Calculated properties

Q: What does PBEsol give for ZnCdSeTe (#156) (ε_[11-20] = +2.4%, uniaxial)?
A: The mean transverse strain ε_trans is -0.798 %.

Q: What does PBE give for a two-dimensional (2D) nanosheet of MoSTe (uniaxial strain εxx = -1%, x ∥ shortest lattice vector) (remark: doubtful)?
A: The electron affinity (EA) is 4.8 eV.

Q: What does optB88-vdW give for CuMg2GeO4 (#8) (ε_[001] = +1.5%, uniaxial)?
A: The density of electronic states g(E) within roughly 0.2 eV on either side of the Fermi level is 0.316 states/eV per atom, the E_strain is 0.688 meV per atom and the axial stress under uniaxial loading (tensile positive) is 1.611 GPa.

Task: estimate the r2SCAN result for Mg2GeHfO6 (#9).
Answer: mean distance d_avg of the 4 nearest atoms from the Hf site 1.934 angstrom

Task: estimate the MACE-MPA-0+D3(BJ) (machine-learned potential) result for GaAl3N4 (#221) ((001) in-plane biaxial strain of +0.75%).
Answer: mean atomic volume 9 Å^3/atom

Q: What does HSE06 give for a two-dimensional (2D) nanosheet of Sc2SnSe4?
A: The calculated band gap is 0.8 eV.

Task: estimate the PBE result for SrCsI3 (#1).
Answer: conduction-band effective mass 0.34 m₀

Q: What does HSE06@PBE give for wurtzite LiF (P63mc) (at 6 GPa)?
A: The calculated band gap is 10.3 eV.
Experiment gives LiF (Fm-3m) at ambient pressure a band gap of 13.6 eV (direct).

Q: What does rigid-ion Morse (force field) give for Sr2SnTiO6 (Fm-3m) (+2.4% uniaxial strain along [110])?
A: The mean atomic volume is 13 Å^3/atom.

Task: estimate the PBE result for Ca2NH (#164) (-3% [0001] uniaxial strain, lateral dimensions fixed).
Answer: mean electronic dielectric constant ε∞ 5.617

Task: estimate the PBEsol result for CoRu (#221).
Answer: mean atomic volume 12 Å^3/atom

Task: estimate the PBE result for Ga4PAsSb2 (Cm) (-3% biaxial strain in the (001) plane, other dimensions held).
Answer: E_strain 21.04 meV per atom and mean in-plane stress (negative in compression) -4.514 GPa

Task: estimate the MS2 result for antiperovskite InLa3N (#221) ((001) in-plane biaxial strain of +1.2%).
Answer: density of electronic states g(E) within roughly 0.2 eV on either side of the Fermi level 0.487 states/eV per atom

Q: What does HSE06@PBE give for GeSi3 (#143)?
A: The calculated band gap is 0.9 eV.

Q: What does PBE give for Sc3Ga2N5 (I4/mmm) (+2.4% biaxial strain in the (001) plane, other dimensions held)?
A: The mean in-plane stress (negative in compression) is 9.131 GPa.

Task: estimate the revPBE+D3(BJ) result for Sn2GeSi3N8 (#6) ((001) in-plane biaxial strain of +2.25%).
Answer: calculated direct band gap 2.207 eV

Q: What does PET-OMat-S (machine-learned potential) give for Mn4Na4PAs3 (#99)?
A: The ΔHf is -0.4 eV/atom.

Task: estimate the r2SCAN result for InCuAg2 (#156) (P = 2.5 GPa) (remark: doubtful: the k-mesh, or the interpolation on it, may be too coarse).
Answer: density of electronic states g(E) within roughly 0.2 eV on either side of the Fermi level 0.233 states/eV per atom and Fermi velocity averaged over the Fermi surface 11.11 10⁵ m/s

Task: estimate the r2SCAN result for Bi3Ga2In (#119).
Answer: density of electronic states g(E) within roughly 0.2 eV on either side of the Fermi level 0.094 states/eV per atom

Q: What does MACE-MPA-0 (machine-learned potential) give for Al8MoTi3 (#38) (ε_[100] = +0.75%, uniaxial)?
A: The E_strain is 0.254 meV per atom and the axial stress under uniaxial loading (tensile positive) is 0.714 GPa.

Task: estimate the SCAN result for TiTaAl2 (Amm2) (remark: doubtful: it includes the strain energy of another functional's geometry).
Answer: ΔHf -0.4 eV/atom

Task: estimate the PBEsol result for Ru2ZrBa3O9 (#194) ((0001) in-plane biaxial strain of -1.2%).
Answer: lattice parameter a 5.690 angstrom, unit-cell edge length c 14.37 angstrom, density ρ 7.003 g/cm^3, nearest-neighbor distance averaged over all atoms 2.157 angstrom, shortest O–neighbor distance in the first coordination shell 1.973 angstrom and longest O bond length in the first coordination shell 2.067 angstrom
When unstrained Ru2ZrBa3O9 (P63/mmc) is measured, a = 5.783, c = 14.251 Å (diffraction).

Task: estimate the GFN1-xTB (tight binding) result for AlGaPAs (#160) ((11-20) in-plane biaxial strain of +0.5%).
Answer: mean atomic volume 22 Å^3/atom

Q: What does PET-OMat-S (machine-learned potential) give for Ta2WRu (P4/mmm)?
A: The lowest Γ-point phonon frequency excluding acoustic modes (imaginary reported as negative) is 104.2 1/cm.

Q: What does TPSS give for Zr4SSe7 (#5)?
A: The conduction-band effective mass is 0.98 m₀.

Q: What does PBEsol give for VTiGe4 (#22) (ε_[010] = +3%, uniaxial)?
A: The density of electronic states g(E) within roughly 0.2 eV on either side of the Fermi level is 0.473 states/eV per atom, the E_strain is 9.356 meV per atom and the axial stress under uniaxial loading (tensile positive) is 6.461 GPa.

Task: estimate the PBEsol result for HgBaO2 (#166).
Answer: calculated band gap 2.5 eV

Q: What does HSE06@PBE give for Ga2PAs (#8) ((100) in-plane biaxial strain of -1%)?
A: The calculated band gap is 1.9 eV.
In experiments on unstrained Ga2PAs (alloy, F-43m), the band gap is 2.0 eV (300 K).

Q: What does PBEsol give for half-Heusler NbFeBi (F-43m)?
A: The harmonic average of the effective mass of holes over crystal directions is 0.947 m₀, the polycrystalline shear modulus in the Voigt-Reuss-Hill approximation is 62.12 GPa, the VRH Young's modulus is 165.4 GPa, the second-order elastic constant C11 is 300.7 GPa and the second-order elastic constant C12 is 95.44 GPa.

Task: estimate the PBEsol result for Ge5STe4 (Cm) (+2.4% biaxial strain in the (001) plane) (remark: doubtful: the gap is so narrow that the bands may be inverted).
Answer: harmonic average of the effective mass of holes over crystal directions 0.144 m₀

Task: estimate the PBE result for Ga8CoRh2Y3 (#71).
Answer: magnetic moment per atom 0.0 Bohr magnetons per atom

Q: What does PET-OMat-S (machine-learned potential) give for Ga4N3As (#38) (P = 1.5 GPa)?
A: The mean atomic volume is 14 Å^3/atom.